Computed values

MnAgLiTe$_2$ (space group Fdd2, #43) by r²SCAN => volume 27.1 Å³/atom
Y$_2$CI$_2$ (space group P-3m1, #164) by r2SCAN+D4 => volumetric mass density 5.39 g/cm3, energy relative to competing phases -4 meV/atom
AlCu (space group Pm-3m, #221) by r²SCAN => volumetric mass density 5.82 g/cm3, energy relative to competing phases 69 meV/atom, cohesive energy per atom 3.91 eV atom⁻¹, total DOS at the Fermi energy 0.26 per eV per atom [measured: AlCu (body-centered orthorhombic): density = 5.13 g/cm³]
ScRu2 (space group Fd-3m) by PBE => formation energy per atom -0.33 eV atom⁻¹
PdCuKS$_3$ (space group C2/m, #12) by r²SCAN => volumetric mass density 3.11 g/cm3, energy relative to competing phases 73 meV/atom, cohesive energy per atom 3.54 eV atom⁻¹
Mo$_3$Cu$_2$K$_8$O$_{16}$ (space group P1, #1) by r²SCAN => volume 18.9 Å³/atom
BSF (space group P3m1, #156) by r2SCAN+rVV10 => min ω$_{opt}$(Γ) 253 1/cm, max. Gamma-point phonon frequency (incl. LO/TO splitting) 1297 1/cm
La2Cr3O9 (space group C2/m) by r²SCAN => volume 11.6 Å³/atom
Pt$_2$TeCl$_4$ (space group Pm, #6) by rev-vdW-DF2 => magnetic moment per atom 0.00 μB/atom
H4POBr (space group Cm) by HSE06 => calculated minimum direct band gap 4.58 eV
Au$_3$RbSe$_2$ (space group P-3m1, #164) by r2SCANh => calculated bandgap energy 2.44 eV
Cs3CuO3 (space group P-1), no spin by r²SCAN => volume 22.8 Å³/atom
HeFe$_2$F$_6$ (space group Fm-3m, #225) by r2SCAN+U fit to orders => magnon band width W$_{mag}$ (fit to spin configurations) 67 meV, Curie-Weiss temperature from energy mapping -712 K, spin-wave speed c from a spin model fitted to the energies of magnetic orderings 22.4 km s⁻¹, mean-field T_N from exchange constants fitted to magnetic orderings 654 K
Cr$_2$NaO$_4$ (space group P-3, #147) by r²SCAN => volume 9.8 Å³/atom
BiCaNa (space group Pnma, #62) by PBE => magnetic moment per atom 0.00 μB/atom
CsRbInGa2 (space group I4/mmm) by r²SCAN => modulus of elasticity in shear 13 GPa, E-modulus 30 GPa
Cs3Mg2Cl7 (space group I4/mmm) by HSE06 => calculated bandgap energy 5.88 eV
PrZr3F15 (praseodymium zirconium fluoride) (space group #160) by PBE => volume 14.8 Å³/atom [measured: volume = 14.09 Å³/atom (293 K, diffraction)]
Pt$_5$NbGd$_2$Se (space group P4/nmm, #129) by r²SCAN => volume 19.1 Å³/atom
CaCuP (space group P63/mmc) by DD-r2SCANH with spin-orbit coupling => bandgap difference (lowest direct − fundamental, DD-r2SCANH) 1.00 eV
RhCoFe$_2$ (space group Fm-3m, #225) by r²SCAN => highest magnetic moment on any atom 3.28 μB, magnetic polarization J 2.15 T, abs((N_↑ − N_↓)/(N_↑ + N_↓)) at E$_F$ 58 %, energy gain of the FM state over the most stable alternative spin configuration 189.1 meV per magnetic atom
Li7Sn2SbO10 (space group C2/m) by a learned potential, on a structure that the potential relaxed and DFT didn't => volume after relaxation with a machine-learning interatomic potential instead of DFT 9.61 Å³/atom, MLFF formation energy E$_{form}$ of the MLFF-optimised structure without DFT re-optimisation -2.142 eV atom⁻¹, MLP-predicted formation energy with respect to competing phases for a structure relaxed by the MLP only, without DFT 17 meV/atom
full-Heusler GaCoFe$_2$ (space group Fm-3m, #225) by PBE => magnetic moment per atom 1.54 μB/atom [measured: saturation moment per atom = 1.27 μB (L2_1)]
ThCoAl (space group C2/m) by r²SCAN => volume 19.5 Å³/atom